a (001)-oriented Hf2InS4 surface (No. 10) was studied in r2SCAN+rVV10, where its work function φ equals 3.4 eV.

AgCaO4P (No. 63) was studied in r2SCAN, where its crystallographic density Dx equals 4.49 g/cm3, its energy relative to competing phases equals 21 meV/atom and its cohesive energy equals 5.20 eV atom⁻¹.

Within r2SCAN, SnTe3 (No. 129) is found to have a K0 of 41 GPa.

Within r2SCAN, B18Ti8V (No. 191) is found to have a crystallographic density Dx of 4.59 g/cm3, an energy relative to competing phases of 3 meV/atom, a cohesive energy of 6.76 eV atom⁻¹ and a density of states at the Fermi level of 0.19 per eV per atom.

Within HSE06, K2PtTe2 (No. 71) is found to have a computed band gap of 1.5 eV.

Within r2SCAN, Al2FeOs2Ti (No. 65) is found to have a largest site-resolved magnetic moment of 2.28 μB, a magnetic polarization J of 0.00 T, a magnitude of the spin polarization at the Fermi level of 0.00 % and a min(E_non-FM) − EFM of -27 meV per magnetic atom.

Ga3Nb2Zr3 (No. 193) was studied in r2SCAN, where its magnetic moment equals 0.0 μB/atom.

Cl8In2Mg3 (No. 186) was studied in HSE06, where its average volume per atom equals 30 A^3/atom.

CuCrO4 (P21/m) was studied in r2SCAN+rVV10, where its largest site-resolved magnetic moment equals 0.60 μB, its magnetic polarization J equals 0.00 T and its min(E_non-FM) − EFM equals -50 meV per magnetic atom.

Within r2SCAN+U+rVV10, MoNiO9V2 (No. 12) is found to have a shear modulus of 47 GPa and a tensile modulus of 115 GPa.

Within r2SCAN, Cu5Sb2 (No. 166) is found to have a formation energy of 0.1 eV atom⁻¹.

The (112) surface of HfIrGe (Pnma) was studied in r2SCAN, where its work function φ equals 4.5 eV.

Within r2SCAN, a (100)-oriented O4Ti3 surface (No. 139) is found to have a surface energy γ of 1.1 J/m^2.

Within r2SCAN+rVV10, a (021)-oriented B7F64MnSb7W surface (No. 35) is found to have a surface energy γ of 0.1 J/m^2.

Within r2SCAN, BaYS2 (R-3m) is found to have a crystallographic density Dx of 4.65 g/cm3, an energy relative to competing phases of 15 meV/atom, a cohesive energy of 5.35 eV atom⁻¹ and a density of states at the Fermi level of 0.37 per eV per atom.

Within r2SCAN, a (10-11)-oriented Al5Nb6Zr surface (No. 191) is found to have a surface energy γ of 2.1 J/m^2.

Ca3Lu2O6 (No. 12) was studied in r2SCAN, where its formation energy equals -3.4 eV atom⁻¹.

Al2NiTe4 (No. 166) was studied in r2SCAN+rVV10, where its min(E_non-FM) − EFM equals -76 meV per magnetic atom.

a (001)-oriented NbS surface (No. 129) was studied in r2SCAN+rVV10, where its work function φ equals 4.1 eV.

BaF5In (No. 14) was studied in r2SCAN, where its crystallographic density Dx equals 5.07 g/cm3, its energy relative to competing phases equals 21 meV/atom and its cohesive energy equals 4.69 eV atom⁻¹.

Al6C9Sb2Zr6 (No. 166) was studied in r2SCAN+rVV10, where its average volume per atom equals 14 A^3/atom.

a (10-12)-oriented Al3Co surface (No. 194) (without spin polarization) was studied in r2SCAN, where its work function φ equals 4.2 eV.

O5Sc2Sr2 (No. 46) was studied in r2SCAN, where its formation energy equals -3.5 eV atom⁻¹.

Gd4O7S3Si2 (No. 141) was studied in r2SCAN, where its formation energy equals -3.1 eV atom⁻¹.

calcite-type BO3Sc (No. 167) was studied in r2SCAN, where its formation energy equals -3.3 eV atom⁻¹.

Within r2SCAN, the (10-2) surface of La2NiPtO6 (P21/c) is found to have a surface energy γ of 1.5 J/m^2.

K2BaMo2O8 (R-3m) was studied in r2SCAN, where its magnetic moment equals 0.0 μB/atom.

BCLa2 (No. 63) was studied in r2SCAN, where its formation energy equals -0.3 eV atom⁻¹.

In experiments on CaO4W (I41/a), the volume is 13.03 Å³/atom (diffraction). scheelite CaO4W was studied in r2SCAN, where its average volume per atom equals 13 A^3/atom.

Within r2SCAN, HgK3Pd8 (No. 166) is found to have an average volume per atom of 20 A^3/atom.

Experimentally, AlAsO4 (P3121) has a volume of 13.68 Å³/atom (diffraction). Within r2SCAN, AlAsO4 (No. 113) is found to have an average volume per atom of 9 A^3/atom.

Within HSE06, ordered PdGa0.5Al0.5Ge2Ir2Te3 (No. 4) is found to have a computed min. direct gap of 0.97 eV.